Simulation summary

The (010) surface of LaCo2Ga5 (Immm) (10.2 Å film) was studied in DFT (LDA), where its work function equals 4.22 eV.

Within HISS, the (100) surface of BaMgAg2In (I-4m2) (6.8 Å film) (remark: doubtful) is found to have a work function of 3.22 eV.

Within PET-OMAD-S (machine-learned potential), ScInGa2N4 (C2/m) is found to have a volume of 10.7 Å³ per atom.

Ta4InC3 (P63/mmc, #194) was studied in DFT (LDA), where its density of states within about 0.4 eV of the Fermi level equals 0.281 states/eV per atom.

Cd substituting for Zn in SrZnGa (P63/mmc) (1 in 8) was studied in DFT-PBEsol (remark: doubtful: the k-mesh, or the interpolation on it, may be too coarse), where its lattice constant a equals 4.574 Å and its lattice constant c equals 7.940 Å.

The (110) facet of LaYInGa (F-43m, #216) (7.9 Å slab) was studied in DFT-r2SCAN, where its computed band gap equals 0.00 eV.

Neutral antisite W on the Ta sublattice in Ta2WMo2Si3 (C2/c, #15) (32 atoms/cell) was studied in HSEsol, where its density of states within about 0.4 eV of the Fermi level equals 0.366 states/eV per atom.

Experiment gives Ba3PbO (Pm-3m) a volume of 32.54 Å³/atom (diffraction). inverse perovskite Ba3PbO (Pm-3m, #221) was studied in DFT (LDA), where its volume equals 31.0 Å³ per atom.

Ni on the Co site in TaNbRu5Co (P4/mmm, #123) (on 1 of 4 sublattice sites) was studied in HISS, where its density of states within about 0.4 eV of the Fermi level equals 0.762 states/eV per atom.

Rb2Cu2Mn2TeS3 (C2) was studied in DFT-PBEsol (remark: not the ground state), where its net moment equals 1.00 μB per atom.

Within DFT-PBEsol, a neutral Mg monovacancy in MgAu5Ag2 (C2/m, #12) (32-atom supercell, referenced to the pure elements) (remark: doubtful) is found to have a defect formation energy of 2.20 eV.

Within DFT-r2SCAN, neutral antisite Si on the Ti sublattice in ZrTiSi (P31m, #157) (27 atoms/cell) is found to have a mean outward shift of the defect site's first shell of neighbours of 0.000 Å and a largest shift of a host atom of 0.093 Å.

Within BEEF-vdW, Hf3ZrO (R-3m, #166) is found to have a density of states within about 0.4 eV of the Fermi level of 0.766 states/eV per atom.

W on the Ge site in Zr3GeO8 (I-42m, #121) (on 1 of 4 sublattice sites) was studied in DFT-r2SCAN (remark: doubtful), where its largest spin moment on one atom equals 0.984 μB.

RbBaBr3 (Pmmn, #59) was studied in DFT (LDA), where its mean electron mass equals 0.36 electron masses.

Within DFT-r2SCAN, Lu on the La site in LaAuBi2 (P4/nmm, #129) (on 1 of 8 sublattice sites) is found to have a density of states within about 0.4 eV of the Fermi level of 0.397 states/eV per atom.

Within DFT-PBEsol, Bi2Sb4O8BrCl (I4/mmm) is found to have an elastic constant C33 of 91.21 GPa, an elastic constant C44 of 25.71 GPa, a Poisson's ratio (Hill average) of 0.282, a longitudinal speed of sound in a polycrystal of 4.208 km/s, a transverse speed of sound in a polycrystal of 2.318 km/s and an elastic Debye temperature of 303.4 K.

BaSr8Ca4 (I4/m) was studied in DFT-PBEsol, where its bulk modulus equals 14 GPa.

A neutral Se monovacancy (next to 1 Sn and 2 Ti) in a sheet of ZrTi2SnSe8 (24 atoms/cell) was studied in DFT-r2SCAN, where its height between the outermost atoms equals 3.351 Å, its mean outward shift of the defect site's first shell of neighbours equals 0.213 Å and its largest shift of a host atom equals 0.476 Å.

Within DFT-PBEsol, Cr2Pd6Ni (Fmmm, #69) (remark: not the ground state) is found to have a density of states within about 0.2 eV of the Fermi level of 1.318 states/eV per atom, a spin polarisation near the Fermi level of 61.15 %, a shear modulus (Hill average) of 74.60 GPa, a Young's modulus (Hill average) of 198.3 GPa, a largest spin moment on one atom of 2.352 μB and a Poisson's ratio (Hill average) of 0.329.

Within DFT (LDA), the (001) facet of pyrite-type FeTe2 (12.4 Å slab) is found to have a surface energy of 1.07 J/m².

N on the O site (site 1 of 5) in NaBaScSi2O7 (P21/m, #11) (on 1 of 14 sublattice sites) was studied in DFT-r2SCAN, where its net spin moment of the cell equals 1 μB and its largest spin moment on one atom equals 0.588 μB.

The (110) facet of Tl2TeCl2Br4 (C2/m, #12) (11.9 Å slab) was studied in DFT-HSE06, where its electron affinity equals 3.88 eV.

A (110) film of K2CuO2 (about 11 Å thick (on the ordered crystal's own axes), with Co for the outermost Cu) was studied in DFT-PBEsol (remark: doubtful), where its density of states within about 0.2 eV of the Fermi level equals 0.805 states/eV per atom.